PtTi2Te4 (R-3m) was studied in r2SCAN+rVV10, where its magnetic moment per atom equals 0.00 μB/atom.
Within r²SCAN, the (110) surface of TaReOsAl (F-43m) is found to have a specific surface energy of 2.92 J/m².
orthorhombic BaMg₃O₄ (Pmmn, orthorhombic) was studied in r²SCAN, where its formation energy per atom equals -2.86 eV/atom.
Within revTPSS, L12 Fe₃Al (Pm3̄m, cubic) is found to have a crystallographic density D_x of 6.89 g/cm³ and a DOS at E_F of 0.39 per eV per atom. When Fe3Al (DO3, Fm-3m) is measured, the density is 6.72 g/cm³ (listed for Cr-containing Fe3Al (about 5% Cr, minor Mo, Nb, Zr, B)).
Within r2SCAN+U, monoclinic RuV₂O₅ (Cc, monoclinic) is found to have a site magnetic moment (max.) of 1.18 μB, a net magnetization of 0.29 T and an energy of the lowest non-ferromagnetic order relative to the ferromagnetic state of 28 meV per magnetic atom.
Cs10CrAs14O4I2 (P1) (no spin) was studied in r2SCAN+rVV10, where its formation energy per atom equals -1.01 eV/atom.
Within r²SCAN, monoclinic Na₂BaMgI₆ (P2₁, monoclinic) is found to have a crystallographic density D_x of 4.21 g/cm³, a signed distance to the hull of all other phases (positive above) of 31 meV per atom and an E_coh of 2.90 eV/atom.
the trigonal LiCaFeN₂ (112̄1) surface (P3m1, trigonal) was studied in r²SCAN (remark: may be polar), where its specific surface energy equals 1.24 J/m².
orthorhombic TlNiO₃ (Pnma, orthorhombic) was studied in r²SCAN, where its average volume per atom equals 10.6 A^3/atom. In the lab, TlNiO3 (P21/c) shows a volume of 10.66 Å³/atom (diffraction).
LiRhS2 (P-3m1) was studied in r2SCANh, where its magnetic moment per atom equals 0.00 μB/atom.
hexagonal Th₈PaNi₁₈Ir₂₇ (P6/mmm, hexagonal) was studied in r²SCAN, where its E equals 262 GPa.
Within HSE06+D3, triclinic HgWI₆ (P1̄, triclinic) is found to have a theoretical min. direct gap of 0.83 eV and a crystallographic density D_x of 6.96 g/cm³.
monoclinic Ca₅Fe₆O₁₄ (Cm, monoclinic) was studied in r²SCAN, where its incompressibility equals 86 GPa.
cubic Cr₃Zn₃C (Fd3̄m, cubic) was studied in r²SCAN, where its magnetic moment per atom equals 0.00 μB/atom.
Within r²SCAN, the (100) surface of Cr3CoNiSiC (F-43m) is found to have a vacuum work function of 3.81 eV.
Within r2SCAN+rVV10, orthorhombic AuScTe₃ (Cmcm, orthorhombic) is found to have an average volume per atom of 30.9 A^3/atom.